DFT results

Ti5HgB8 in P-6m2
functional: PBEsol
resistivity of a square wire of width 8 nm at room temperature: 17.8 μΩ cm

LuCoTe in F-43m
functional: r2SCAN
G-modulus: 66 GPa
E-modulus: 167 GPa

YIn11N12 in Cm, (110) surface
functional: r²SCAN+rVV10
surface energy σ: 1.67 J/m^2

hafnium tantalum antimonide (HfTa2Sb) in #63
functional: PBEsol
G-modulus: 45 GPa
E-modulus: 125 GPa

sinoite (disilicon dinitride oxide)
functional: first-order quasi-harmonic phonons in HSE06 (with r²SCAN's k-mesh correction)
V(300 K) from first-order QHA with HSE06: 11.97 A^3/atom
absolute ratio of negative- to positive-Grüneisen mode contributions to thermal expansion at room temperature (HSE06): 47 %
experimental value: volume = 11.70 Å³/atom (diffraction)

titanium oxide (Ti16O31) in #8
functional: r²SCAN+U
bulk modulus B: 190 GPa

magnesium zinc arsenide (Mg2ZnAs2) in #43
functional: r²SCAN+rVV10
bulk modulus B: 49 GPa

Be2SiO4 in R-3
functional: r2SCAN
mean sound velocity (Debye average): 6.56 km/s
maximum speed of sound in any direction: 11.65 km/s
minimum sound velocity over all directions: 5.56 km/s
longitudinal acoustic impedance of the polycrystalline aggregate: 31.3 MRayl
Cahill minimum thermal conductivity κ_min at room temperature: 1.74 W/(m·K)
experimental value: mean speed of sound = 6.473 km/s (measured elastic constants)

lithium metavanadate (LiVO3) in #161
functional: r2SCAN
G-modulus: 46 GPa
E-modulus: 121 GPa

KMn2HTe2 in Pmmn
functional: r²SCAN+rVV10
mass density: 4.09 g/cm^3
E_compound − E_competing phases: 60 meV per atom
E_coh: 3.15 eV atom⁻¹

lanthanum copper oxide (LaCu2O4) in #47
functional: r²SCAN+U
enthalpy of formation: -1.83 eV atom⁻¹

Sc6O5N in #47
functional: r2SCAN
net spin moment: 0.00 μ_B/atom

K14TlY10Sc5S30 in C2, gap: own, wavelength: 193, period: 100, width: 30, height: 150
functional: r²SCAN, with independent particles
film n at 193 nm: 2.15
193 nm k value of the film: 1.34

potassium titanium telluride (KTiTe2) in #166
functional: r²SCAN+rVV10
volume per atom: 29.7 A^3/atom

CaTiTa3V2Co2Ru4Sb7 in #160
functional: r2SCAN
κ_lat along the a axis at room temperature from the phonon Boltzmann equation in r2SCAN: 8.87 W/(m·K)
lattice thermal conductivity along the b axis at room temperature (BTE, r2SCAN): 8.87 W/(m·K)
phonon thermal conductivity along the c axis at room temperature from r2SCAN Boltzmann transport calculations: 2.60 W/(m·K)
r2SCAN BTE mean free path Λ50 at 50% thermal conductivity accumulation at room temperature: 47.8 nm
Tr(κL)/3 of the isotopically pure material at room temperature (BTE, r2SCAN functional): 6.84 W/(m·K)
proportion of heat-carrying phonon scattering due to four-phonon interactions in an r2SCAN BTE calculation at room temperature: 3.3 %

thallium tantalum oxide (TlTaO3) in #221
functional: PBEsol
bulk modulus B: 206 GPa